DFT results

r²SCAN+U predicts that Mg2Ni2Ta2O9 [P-3c1] has a shear modulus of 83 GPa and an E-modulus of 215 GPa.

DFT-r2SCAN predicts that MgZr4N5 [C2/m, no. 12] has a formation energy per atom of -1.8 eV atom⁻¹.

DFT-PBEsol predicts that BaSrZrNbO6 [P4mm] has a shear modulus of 89 GPa and an E-modulus of 227 GPa.

DFT-HSE06 gives Si23CSe48 [C2, no. 5] a calculated band gap of 2.3 eV.

band alignment in G0W0 (on r²SCAN's bands) gives Ba2GeP2 (1 1 -1) [P2_1/c, no. 14] (remark: about 0.4 eV more on a face of like energy) an IP (G0W0) of 3.49 eV and a G0W0 electron affinity of the most stable surface of 2.41 eV.

DFT-r2SCAN gives AlAsO4 [Cmmm, no. 65] a formation energy per atom of -2.2 eV atom⁻¹. In experiments on AlAsO4 (P3121), the formation enthalpy is -2.4721 eV/atom (298.15 K).

DFT-r2SCAN predicts that a neutral missing Se atom in beta-LiAsSe2 (Se-rich conditions) has a formation energy E_f of 1.1 eV.

DFT-r2SCAN gives Mn2CoGe5 [P-4n2] (remark: the magnetic order is undecided) a magnetic moment of 0.1 μ_B/atom.

an estimate of Ce³⁺'s light (PBEsol ΔSCF and a learned potential's force constants, scaled to measurement) predicts that Sr2Y2Hf2O9 [P-3c1, no. 165] has an est. Ce(III) 5d-to-4f transition energy in emission of 2.76 eV.

DFT-r2SCAN predicts that CaIrIn5 [P4/mmm, no. 123] has a crystal density of 8.20 g/cc, a formation energy with respect to competing phases of -8 meV/atom, an atomization energy per atom of 3.44 eV atom⁻¹ and an electronic DOS g(E_F) of 0.33 per eV per atom.

DFT-HSE06 predicts that triclinic Ag2Mo2O7 has a calculated band gap of 2.4 eV. Experimentally, it has a band gap of 2.63 eV (diffuse reflectance).

DFT-r2SCAN gives CeThCN (10-14) [R3m, no. 160] a surface energy of 0.9 J m-2.

DFT-r2SCAN predicts that Sc3ZnN [Pm-3m, no. 221] has a K_0 of 114 GPa.

DFT-r2SCAN gives LiSr2ReN4 [P21/m] an atomic volume of 15 Å^3/atom.

r²SCAN+rVV10 predicts that Bi6VO12 [R-3, no. 148] has a crystal density of 9.06 g/cc, a formation energy with respect to competing phases of 95 meV/atom, an atomization energy per atom of 4.36 eV atom⁻¹ and an electronic DOS g(E_F) of 0.45 per eV per atom.

DFT-r2SCAN gives CaPd3Au2 [P6/mmm, no. 191] an atomic volume of 19 Å^3/atom.